First-principles data

Zr2SnO5 (P-1) by r2SCAN+rVV10 -> volume 13.5 Å³ per atom
rhombohedral Zn5N3 (R-3m, no. 166) by r2SCAN+rVV10 -> calculated band gap 0.00 eV
orthorhombic Fr4SrCdTe4(211) surface (I222, no. 23) by r2SCAN+rVV10 -> surface energy 0.29 J/m²
tetragonal Mn4FeSiB2 (I4/mcm, no. 140) by r2SCAN -> net magnetic moment 1.40 μB per atom [experiment: saturation moment per atom 0.8759 μB (polycrystal, 5 K, SQUID magnetometry)]
trigonal LiCuMnSe2 (P3m1, no. 156) by HSE06 -> calculated least direct gap 2.21 eV
orthorhombic NbPO5 (C222_1, no. 20) by r2SCAN -> formation energy -2.46 eV per atom
rhombohedral Mo2MnIr9 (R-3m, no. 166) by r2SCAN+rVV10 -> density 19.31 g/cm³, energy above competing phases 27 meV/atom, cohesive energy 7.28 eV/atom, states at Fermi level 0.75 per eV per atom
orthorhombic RbTiCdAs2 (Cmmm, no. 65) by r2SCAN -> net magnetic moment 0.00 μB per atom
Mn2TeCl2 (Ibam) by r2SCAN+rVV10 -> volume 27.8 Å³ per atom
β-Mg3As2 (P-3m1) by r2SCAN -> shear modulus 26 GPa, Young's modulus 69 GPa
AlTi4N3 (P63/mmc), (10-12) surface by r2SCAN -> surface energy 2.16 J/m²
monoclinic MgAlGeN3 (Cc, no. 9) by r2SCAN -> density 4.07 g/cm³, energy above competing phases 3 meV/atom, cohesive energy 4.95 eV/atom
rhombohedral Ca4RuO6(21-31) surface (R-3c, no. 167) by r2SCAN -> surface energy 1.26 J/m²
monoclinic TlBiO4 (P2_1/c, no. 14) by r2SCAN -> density 9.57 g/cm³, energy above competing phases 46 meV/atom, cohesive energy 3.45 eV/atom, states at Fermi level 0.03 per eV per atom
NiGaO3 (R3) by r2SCAN+U -> density 6.25 g/cm³, energy above competing phases 73 meV/atom
Nb3Mn3ZnSi2 (Pnma) by r2SCAN+DMFT at 600 K with a fixed double counting -> magnetic ions' share of the states at the poorer edge of the gap by DMFT, taken as 0 if there is no gap or a wide band sets it 0.00 %